Calculated properties

When a manganese substitutional on iridium (Mn_Ir) in A15 V3Ir in Pm-3n, #223 (on 1 of 8 sublattice sites) is calculated with PET-OMat-S (machine-learned potential), the energy of substitution is 1.36 eV. When Na2CdSnSe4 in C2/m is calculated with PBEsol (remark: without LO-TO splitting), the top zone-centre optical mode is 205 cm-1. We ran PBE on TiVSiGe in Cm, #8 and found that its density of states N(E) averaged over approximately EF ± 0.4 eV is 0.671 states/eV per atom. We ran r²SCAN+D3(BJ) on 1T-TiTe2 in P-3m1, #164 and found that its average volume per atom is 27.0 Å3/atom. Experimentally, it has a volume of 26.76 Å³/atom (diffraction).